Calculated properties

RbLuW2O8 [R-3] by hybrid DFT (HSE06) => volume 20.4 Å³/atom
Cs2U3Si2O13 [R-3m] by DFT (r2SCAN) => volume 17.2 Å³/atom
Na2Au [I4/mcm] by DFT (r2SCAN) => volume 24.9 Å³/atom; vs measured: volume = 25.31 Å³/atom (diffraction)
Rb2Mn3Te4 [Ccce] by r2SCAN+rVV10 => volume 32.8 Å³/atom